Simulation summary

| formula | space group | system | experiment | theory | remark | result |
|---|---|---|---|---|---|---|
| Ba3Ge2As4 | #14 | - | - | HSE06 with spin-orbit coupling where it matters, over all directions | - | CBM effective mass 0.72 m_0 |
| AgCuSe2 | #14 | - | - | r²SCAN+rVV10 | - | ΔHf -0.07 eV atom⁻¹ |
| CuIn3Sb2Te2 | #115 | - | - | HSE06 | - | computed minimum direct energy gap 0.56 eV |
| CrCoB3 | #63 | - | - | r2SCAN | - | density 6.21 g/cc; energy above the convex hull of competing phases 6 meV/atom; cohesive energy of the solid 5.68 eV atom⁻¹; D(EF) 0.36 per eV per atom |
| ordered Mg0.5Zn0.5O | #26 | - | Mg0.5Zn0.5O (alloy, P63mc): band gap 4.5 eV (film) | HSE06 | - | computed Eg 3.86 eV |
| NaTi(HPO4)(PO4) | #7 | - | - | r²SCAN+U | - | net magnetic moment μ 0.00 μB per atom |
| CaTi2N3 | #71 | - | - | r2SCAN | - | ΔHf -1.61 eV atom⁻¹ |
| cubic HfO2 | #225 | - | static permittivity 22 (single crystal, 298 K, stabilized with 15% yttria) | r2SCAN | - | static k value 34.8 |
| CuRuO4 | #65 | - | - | HSE06 | - | largest atomic magnetic moment 0.73 Bohr magnetons; saturation magnetization 0.00 T; min(E_non-FM) − EFM -11 meV per magnetic atom |
| La2Mo3O12 | #15 | - | - | r²SCAN+U | - | net magnetic moment μ 0.00 μB per atom |
| Ni4SnGeO8 | #71 | temperature: 300, mass of: Sn, mass: 47.9 | - | Boltzmann equation in r²SCAN+U, with Sn's mass set to 47.9 | without scattering by spins | r2SCAN+U Boltzmann-transport lattice thermal conductivity κ_lat at 300 K, averaged over x, y and z, with the mass of one element artificially changed 10.30 W/(m·K); largest eigenvalue of the κl tensor at 300 K (Peierls–Boltzmann equation, r2SCAN+U, mass of one species rescaled) 14.48 W/(m·K); lowest directional κL at 300 K (r2SCAN+U, phonon BTE, one element's mass altered) 8.12 W/(m·K); ratio of highest to lowest directional lattice thermal conductivity at 300 K from the Boltzmann transport equation with r2SCAN+U and a modified atomic mass for one element 1.78; average κL without isotope scattering at 300 K (r2SCAN+U BTE, one element's mass changed) 10.49 W/(m·K); lattice thermal conductivity along the a axis at 300 K from the Boltzmann transport equation using r²SCAN+U, with the mass of one element altered 14.48 W/(m·K) |
| cubic Mg2Ge | - | - | thermal conductivity 0.0628 W/(cm K) | Boltzmann equation in r²SCAN | - | isotropic average of the lattice thermal conductivity tensor at 300 K (Boltzmann transport, r2SCAN meta-GGA) 10.14 W/(m·K); smallest eigenvalue of the κL tensor at 300 K (r2SCAN-BTE) 10.14 W/(m·K); κL,max/κL,min at 300 K (r2SCAN, BTE) 1.00; r2SCAN BTE mode-averaged phonon linewidth normalized by frequency at 300 K 1.14 %; wave-like tunneling fraction of the lattice thermal conductivity at 300 K from the Boltzmann transport equation with r2SCAN 2.10 % |